Calculations on TlYF6 in Amm2 with optB86b-vdW yield a ΔHf of -3.1 eV per atom.
Calculations on tetragonal ordered TbOBr0.25Cl0.75 in #99 with PBE yield a ΔHf of -3.0 eV per atom.
With r2SCAN, we obtain for K2InAlSe4 in I-4 a density ρ of 3.63 g/cm3, a ΔE vs. competing phases of 42 meV/atom and a crystal binding energy relative to isolated atoms of 3.42 eV per atom.
Calculations on tetragonal Fe2KP2 in #139 with r2SCAN yield a mean atomic volume of 20 Å3/atom.
With r2SCAN+U, we obtain for BaFeO2 in Cmcm a density ρ of 5.42 g/cm3 and a ΔE vs. competing phases of 52 meV/atom.
With PBE, we obtain for rhombohedral Ge2Sb4Te5 in #166 a net magnetization of 0.0 μB per atom.
With PBEsol, we obtain for orthorhombic Te6Th2Tl in #71 a ΔHf of -0.9 eV per atom.
Calculations on LiFe5O8 in R3m with HSE06 yield a ΔHf of -1.8 eV per atom.
With PBE, we obtain for tetragonal Os2Si2Ti in #139 a mean atomic volume of 16 Å3/atom.
Calculations on trigonal SnSr2Te3 in #164 with r2SCAN+rVV10 yield a ΔHf of -1.4 eV per atom.
With r2SCAN, we obtain for orthorhombic CoMn2 in #62 a ΔHf of -0.1 eV per atom.
Calculations on trigonal As2CaMg2 in #164 with an optimally tuned hybrid (PBE-based, with a spin-orbit correction) yield a computed smallest vertical gap minus fundamental gap at the optimally tuned hybrid level of 0.53 eV.
Calculations on monoclinic AlB2O6Sc in #15 with r2SCAN yield a mean atomic volume of 8 Å3/atom.
With r2SCAN+rVV10 with independent particles and HSE06's gap, at long wavelengths, we obtain for monoclinic MoO3 in #6 (gap: HSE06, wavelength: 589, thickness: 500) a long-wavelength refractive index (IPA) of 2.32 and a long-wavelength birefringence in the independent-particle approximation of 0.095. In experiments on MoO3 (Pnma), the refractive index is 2.3.
With r2SCAN+U, we obtain for CsNaMnF5 in Amm2 a mean atomic volume of 19 Å3/atom.
Calculations on hexagonal LaMn3Ni2 in #191 with r2SCAN yield a mean atomic volume of 16 Å3/atom. As measured, it has a volume of 17.10 Å³/atom (diffraction).
With r2SCAN, we obtain for Mn4Bi2N in I41/amd a mean atomic volume of 21 Å3/atom.
Calculations on tetragonal BaPd2Sb2 in #139 with PBE yield a computed band-gap energy of 0.0 eV.
With r2SCAN+rVV10, we obtain for trigonal FGa3O4 in #147 a bulk modulus K of 121 GPa.
Calculations on ScRe in P4/nmm (no spin) with r2SCAN yield a ΔHf of -0.2 eV per atom.
With r2SCAN+rVV10, we obtain for tetragonal GdMg in #123 a ΔHf of -0.1 eV per atom.
With r2SCAN, we obtain for Gd2Ir3Si5 in Ibam a net magnetization of 0.0 μB per atom.
Calculations on monoclinic Rb2SbScSe4 in #10 with HSE06 yield a computed direct band gap of 1.95 eV.
Calculations on orthorhombic CuF3Fr in #20 with r2SCAN yield a largest atomic magnetic moment of 0.73 μ_B, a saturation magnetisation μ_0M_s of 0.00 T and an energetic preference for ferromagnetism over the lowest-lying alternative ordering of -30 meV per magnetic atom.